Calculated properties

r2SCAN run on cubic Fe2Se4Zn in No. 227 (remark: not the ground state) finished: net magnetization = 0.70 μB/atom
PBE+U run on tetragonal CoFe8O16Zn3 in No. 115 finished: net magnetization = 1.32 μB/atom
revPBE run on tetragonal Ca2NbO6Ru in No. 87, lattice fixed to that of Sr2RuNbO6 finished: net magnetization = 0.10 μB/atom
PBE run on Sr3TiRu2O9 in Cmmm, +2.25% uniaxial strain along [100], other dimensions held finished: net magnetization = 0.24 μB/atom
LDA run on Heusler MnPd2Sb finished: net magnetization = 1.05 μB/atom [measured: saturation moment per atom 1.1 μB (powder)]
rSCAN run on cubic Cr2FeO4 in No. 227 finished: net magnetization = 0.29 μB/atom [measured: saturation moment per atom 0.12 μB (spinel)]
r2SCAN run on tetragonal LiMnO4Ta in No. 95 finished: net magnetization = 0.00 μB/atom
LDA run on CdI2-type I2Mn, at p = 2 GPa (remark: not the ground state) finished: net magnetization = 1.67 μB/atom
PBE run on trigonal Al3V2Zn9 in No. 164 finished: net magnetization = 0.00 μB/atom
PBE run on rhombohedral FeNi in No. 166, (0001) biaxial strain, ε = +1.6% finished: net magnetization = 1.64 μB/atom [measured: unstrained Fe0.5Ni0.5 (alloy, Fm-3m): saturation moment per atom 1.56 μB (single crystal, 300 K, disordered, volume magnetization)]
r2SCAN run on monoclinic F5FeMn in No. 15 finished: net magnetization = 0.00 μB/atom
PBEsol run on Mn6PbGe in P-6m2 finished: net magnetization = 1.20 μB/atom
r2SCAN run on cubic Bi4F6Fe3O6 in No. 217 finished: net magnetization = 0.21 μB/atom
PBE run on low-temperature Al11Mn4, (100) biaxial strain, ε = +3.6% finished: net magnetization = 0.18 μB/atom
PBE run on Zr3Co3C5 in P63/mmc finished: net magnetization = 0.00 μB/atom
PBEsol run on BaCoF4 in Cmc21, +1% biaxial strain in the (001) plane, other dimensions held finished: net magnetization = 0.50 μB/atom